Simulation summary

Task: estimate the rev-vdW-DF2 result for GePbCSn [P3m1].
Answer: lattice constant a 3.633 Å, lattice constant c 16.15 Å, density 7.387 g/cm³, mean distance to the nearest neighbour 2.458 Å, shortest distance from C to its first shell of neighbours 2.155 Å and longest distance from C to its first shell of neighbours 2.284 Å

Q: What does GGA-PBEsol give for CdZn2S2Se [P3m1] (-1.2% biaxial strain in the (0001) plane)?
A: The lattice constant a is 3.885 Å, the lattice constant c is 9.931 Å, the density is 4.941 g/cm³, the mean distance to the nearest neighbour is 2.380 Å, the shortest distance from S to its first shell of neighbours is 2.320 Å and the longest distance from S to its first shell of neighbours is 2.498 Å.

Task: estimate the GGA-PBE result for orthorhombic AuGa2Zn2 [Ccc2] (-0.5% (010) biaxial strain).
Answer: lattice constant a 5.127 Å, lattice constant b 12.15 Å, lattice constant c 5.795 Å, density 8.594 g/cm³, mean distance to the nearest neighbour 2.647 Å and shortest distance from Zn to its first shell of neighbours 2.627 Å

Task: estimate the GGA-PBEsol result for a 2D form of Cd2In2O5.
Answer: lattice constant a 3.313 Å, mean distance to the nearest neighbour 2.226 Å and height between the outermost atoms 9.950 Å

Q: What does GGA-PBEsol give for trigonal ordered In0.5Ga0.5Sb [P3m1] (under uniaxial strain of +2% in the [11-20] direction)?
A: The lattice constant a is 4.451 Å, the lattice constant c is 7.333 Å, the density is 5.576 g/cm³, the mean distance to the nearest neighbour is 2.699 Å, the shortest distance from Sb to its first shell of neighbours is 2.660 Å and the longest distance from Sb to its first shell of neighbours is 2.825 Å.

Q: What does GGA-PBEsol give for ScAg2Mg [Fm-3m]?
A: The lattice constant a is 6.651 Å, the density is 6.434 g/cm³, the mean distance to the nearest neighbour is 2.880 Å, the shortest distance from Sc to its first shell of neighbours is 2.880 Å and the longest distance from Sc to its first shell of neighbours is 2.880 Å.

Task: estimate the GGA-PBE result for a 2D form of ordered W0.5Mo0.5SSe.
Answer: lattice constant a 3.249 Å, lattice constant b 5.628 Å, mean distance to the nearest neighbour 2.458 Å and height between the outermost atoms 3.382 Å

Q: What does GGA-PBEsol give for rhombohedral CaHfLa2Zn4 [R-3m] (under uniaxial strain of +2% in the [0001] direction)?
A: The lattice constant a is 5.004 Å, the lattice constant c is 25.28 Å, the density is 6.888 g/cm³, the mean distance to the nearest neighbour is 2.988 Å, the shortest distance from Ca to its first shell of neighbours is 3.177 Å and the longest distance from Ca to its first shell of neighbours is 3.569 Å.

In the lab, unstrained BaO3Ti (P4mm) shows a density of 6.08 g/cm³. In the lab, unstrained BaO3Ti (tetragonal perovskite, P4mm) shows a = 3.99, c = 4.03 Å (298 K, diffraction).
Task: estimate the GGA-PBE result for tetragonal perovskite BaO3Ti (+1% (110) biaxial strain).
Answer: lattice constant a 4.007 Å, lattice constant c 4.270 Å, density 5.649 g/cm³, mean distance to the nearest neighbour 2.094 Å, shortest distance from Ba to its first shell of neighbours 2.824 Å and longest distance from Ba to its first shell of neighbours 3.032 Å

In the lab, B2Ir5Sc2V (P4/mbm) shows a = 9.29, c = 3.116 Å (Ti3Co5B2 type, 298 K).
Task: estimate the GGA-PBE result for tetragonal B2Ir5Sc2V [P4/mbm].
Answer: lattice constant a 9.291 Å and lattice constant c 3.160 Å

Task: estimate the GGA-PBEsol result for monoclinic AsCd4Cl2P [Pm] (ordered, space group Pm, 46% unlike pairs).
Answer: lattice constant a 6.801 Å, lattice constant b 4.353 Å, lattice constant c 7.557 Å, density 4.649 g/cm³ and mean distance to the nearest neighbour 2.548 Å

As measured, Bi2O3 (bismite, P21/c) at ambient pressure has a density of 9.37 g/cm³.
Q: What does GGA-PBE give for trigonal Bi2O3 [P-3m1] (at 3 GPa)?
A: The lattice constant a is 3.862 Å, the lattice constant c is 5.954 Å, the density is 10.06 g/cm³ and the mean distance to the nearest neighbour is 2.385 Å.

Task: estimate the DFT-LDA result for CaCo2O4 [Cmcm] (-2.25% biaxial strain in the (001) plane).
Answer: lattice constant a 2.831 Å, lattice constant b 9.119 Å, lattice constant c 9.550 Å, density 5.979 g/cm³, mean distance to the nearest neighbour 1.916 Å and shortest distance from Co to its first shell of neighbours 1.850 Å

Task: estimate the r²SCAN result for WAl [Cmme].
Answer: lattice constant a 3.211 Å, lattice constant b 4.419 Å, lattice constant c 8.819 Å, density 11.19 g/cm³ and mean distance to the nearest neighbour 2.673 Å

Q: What does GGA-PBE give for orthorhombic B4MnV [Pmmm] (-2.4% (100) biaxial strain)?
A: The lattice constant a is 3.028 Å, the lattice constant b is 2.932 Å, the lattice constant c is 5.035 Å, the density is 5.538 g/cm³, the mean distance to the nearest neighbour is 1.869 Å and the shortest distance from Mn to its first shell of neighbours is 2.216 Å.

In the lab, CdTi (P4/nmm) shows a = 2.904, c = 8.954 Å (B11).
Q: What does GGA-PBEsol give for tetragonal CdTi [P4/nmm]?
A: The lattice constant a is 2.867 Å, the lattice constant c is 8.875 Å, the density is 7.299 g/cm³ and the mean distance to the nearest neighbour is 2.837 Å.

Experimentally, TiSi (FeB type, Pnma) at ambient pressure has a density of 4.34 g/cm³.
Task: estimate the GGA-PBEsol result for TiSi [F-43m] (at 12 GPa).
Answer: lattice constant a 5.449 Å, density 3.118 g/cm³, mean distance to the nearest neighbour 2.360 Å and mean distance from the Ti site to its 4 nearest neighbours 2.360 Å

Task: estimate the GGA-PBE result for a 2D form of PdS3Se3Ta2.
Answer: lattice constant a 3.333 Å, lattice constant b 18.69 Å, mean distance to the nearest neighbour 2.461 Å, height between the outermost atoms 3.774 Å, shortest distance from Se to its first shell of neighbours 2.472 Å and longest distance from Se to its first shell of neighbours 3.333 Å

Q: What does GGA-PBE give for Cu2NF [P-4m2] (+2.4% uniaxial strain along [110])?
A: The lattice constant a is 2.949 Å, the lattice constant c is 5.593 Å, the density is 5.471 g/cm³, the mean distance to the nearest neighbour is 1.962 Å, the shortest distance from N to its first shell of neighbours is 1.886 Å and the longest distance from N to its first shell of neighbours is 1.886 Å.

Q: What does PBE+U give for cubic Ag3F6Ni [Fm-3m]?
A: The lattice constant a is 8.339 Å.

Measurements on AlC3Nb4 (413 MAX phase, P63/mmc) at ambient pressure find a = 3.123, c = 24.109 Å. Measurements on AlC3Nb4 (P63/mmc) at ambient pressure find a density of 7.06 g/cm³ (theoretical density from lattice parameters).
Task: estimate the GGA-PBEsol result for AlC3Nb4 MAX phase (at 2 GPa).
Answer: lattice constant a 3.112 Å, lattice constant c 24.04 Å, density 7.158 g/cm³, mean distance to the nearest neighbour 2.261 Å, shortest distance from Al to its first shell of neighbours 2.865 Å and longest distance from Al to its first shell of neighbours 3.112 Å

Task: estimate the PBE+U result for triclinic F18MnNa6V2 [P1].
Answer: lattice constant a 4.718 Å, lattice constant b 9.615 Å and lattice constant c 9.615 Å

Q: What does GGA-PBE give for trigonal ordered Hg0.5Zn0.5Se [P3m1]?
A: The lattice constant a is 4.222 Å, the lattice constant c is 7.003 Å, the density is 6.510 g/cm³ and the mean distance to the nearest neighbour is 2.546 Å.

Task: estimate the GGA-PBE result for MgZn2O3 [P-3m1] (at 6 GPa).
Answer: lattice constant a 3.015 Å, lattice constant c 7.361 Å, density 5.820 g/cm³, mean distance to the nearest neighbour 2.120 Å, shortest distance from Mg to its first shell of neighbours 2.099 Å and longest distance from Mg to its first shell of neighbours 2.099 Å

Task: estimate the GGA-PBEsol result for orthorhombic Co2NiSi2Ti [Pmc2_1] (under uniaxial strain of +3% in the [100] direction).
Answer: lattice constant a 3.622 Å, lattice constant b 7.460 Å, lattice constant c 5.108 Å, density 6.753 g/cm³, mean distance to the nearest neighbour 2.345 Å and shortest distance from Ti to its first shell of neighbours 2.492 Å

Q: What does GGA-PBE give for Ni2PCl [P-4m2] (+0.8% biaxial strain in the (110) plane)?
A: The lattice constant a is 3.100 Å, the lattice constant c is 6.642 Å, the density is 4.782 g/cm³, the mean distance to the nearest neighbour is 2.219 Å, the shortest distance from P to its first shell of neighbours is 2.165 Å and the longest distance from P to its first shell of neighbours is 2.165 Å.

Task: estimate the GGA-PBEsol result for tetragonal LaO8Si2Ta [I-4m2].
Answer: lattice constant a 6.866 Å, lattice constant c 5.977 Å, density 5.940 g/cm³, mean distance to the nearest neighbour 1.743 Å, shortest distance from Ta to its first shell of neighbours 2.142 Å and longest distance from Ta to its first shell of neighbours 2.152 Å

Q: What does GGA-PBE give for orthorhombic B6Fe8Sr3 [Fmmm]?
A: The lattice constant a is 5.247 Å, the lattice constant b is 9.754 Å and the lattice constant c is 16.46 Å.

Q: What does GGA-PBEsol give for monoclinic ordered Sn0.5Ge0.5Se2 [P2_1/c] (under uniaxial strain of -0.8% in the [010] direction)?
A: The lattice constant a is 6.774 Å, the lattice constant b is 6.596 Å, the lattice constant c is 6.930 Å, the density is 5.471 g/cm³, the mean distance to the nearest neighbour is 2.563 Å and the shortest distance from Ge to its first shell of neighbours is 2.759 Å.

Task: estimate the GGA-PBEsol result for rhombohedral Co3Pd [R-3m].
Answer: lattice constant a 2.556 Å, lattice constant c 24.63 Å, density 10.12 g/cm³, mean distance to the nearest neighbour 2.459 Å, shortest distance from Pd to its first shell of neighbours 2.556 Å and longest distance from Pd to its first shell of neighbours 2.631 Å

Measurements on N4Si3 (hexagonal) at ambient pressure find a density of 3.2 g/cm³ (293 K).
Q: What does GGA-PBEsol give for willemite-II N4Si3 (at 4 GPa)?
A: The lattice constant a is 6.426 Å, the density is 3.512 g/cm³, the mean distance to the nearest neighbour is 1.740 Å and the shortest distance from Si to another atom is 1.740 Å.

Experiment gives unstrained NNaSn (P63mc) a = 3.331, c = 10.892 Å (220 K, diffraction).
Q: What does GGA-PBEsol give for hexagonal NNaSn [P6_3mc] (under uniaxial strain of -3% in the [0001] direction)?
A: The lattice constant a is 3.330 Å, the lattice constant c is 10.56 Å, the density is 5.100 g/cm³, the mean distance to the nearest neighbour is 2.289 Å, the shortest distance from N to its first shell of neighbours is 2.198 Å and the longest distance from N to its first shell of neighbours is 2.198 Å.